First-principles data

rhombohedral antimony (R-3m), +2.4% biaxial strain parallel to (0001) by DFT (PBEsol) => cell parameter a 4.428 Å, c 10.77 Å, theoretical density 6.636 g/cm^3, average distance from each atom to its closest neighbor 2.962 Å, shortest center-to-vertex distance in the Sb coordination polyhedron 2.962 Å, largest Sb–ligand distance in the first coordination shell 3.304 Å [experiment: unstrained Sb (R-3m): density 6.69 g/cm³ (300 K); unstrained Sb (trigonal, R-3m): a = 4.307, c = 11.273 Å]
orthorhombic Ba3ZrTi2O9 (Cmm2), +1.6% biaxial strain parallel to (100) by DFT (PBEsol) (remark: doubtful) => directionally averaged hole effective mass (harmonic mean) 1.203 mₑ
B1 potassium fluoride, ε_[111] = +0.5%, uniaxial by DFT (PBEsol) => mean atomic volume 18.7 Å^3/atom [experiment: unstrained KF (Fm-3m): volume 19.11 Å³/atom (diffraction)]
SnSTe, freestanding sheet, biaxial strain ε_∥ = +1% by SevenNet-0 (machine-learned potential) => ΔE vs. the undeformed cell 0.654 meV per atom, average in-plane stress (tensile positive) 0.873 N/m
3R-MoSSe (R3m), -2% uniaxial strain along [11-20] by PBE+D3(BJ) => c 18.47 Å, theoretical density 6.330 g/cm^3, average distance from each atom to its closest neighbor 2.434 Å, shortest center-to-vertex distance in the S coordination polyhedron 2.392 Å, largest S–ligand distance in the first coordination shell 2.407 Å, mean strain normal to the load axis 0.441 %
orthorhombic CoPt2Cu (Pmmm) by MACE-MPA-0 (machine-learned potential) => bulk elastic modulus 209 GPa
monoclinic In2AlGaN4 (Cm), -0.5% biaxial strain parallel to (100) by PET-OMat-S (machine-learned potential) => ΔE vs. the undeformed cell 0.652 meV per atom, mean in-plane stress σ_∥ (positive = tensile) -1.561 GPa
monoclinic SnPtS2Se2 (Pm) by r2SCAN meta-GGA => calculated lowest direct bandgap 0.290 eV
Bi2OTe2, freestanding sheet by DFT (PBEsol) => CBM depth below vacuum 4.53 eV
tetragonal Ti2AgCu (P4mm) by DFT (PBE) => density of states within about 0.2 eV of the Fermi energy 0.583 states/eV per atom, avg. Fermi velocity v_F 3.724 10⁵ m/s
orthorhombic MnFe4Co3 (Cmm2), +0.75% biaxial strain parallel to (001) by DFT (PBE) => mean atomic volume 11.5 Å^3/atom
monoclinic Ge4SSe2Te (Pm), ε_[100] = +2%, uniaxial by rev-vdW-DF2 => largest S–ligand distance in the first coordination shell 2.511 Å, mean strain normal to the load axis -0.621 %
Ba3CoCrO6 (R-3c) by PBE+U => cell parameter a 10.12 Å, c 10.93 Å
wurtzite indium(III) arsenide (P63mc) by GFN1-xTB (tight binding) => elastic constant C44 11.42 GPa
orthorhombic ZrTaSi2 (Pmmm) by DFT (PBE) => density of states within about 0.2 eV of the Fermi energy 0.532 states/eV per atom, avg. Fermi velocity v_F 5.721 10⁵ m/s
cubic AsTe (Fm-3m), +1% biaxial strain parallel to (001) by DFT (PBE) => calculated bandgap 0.00 eV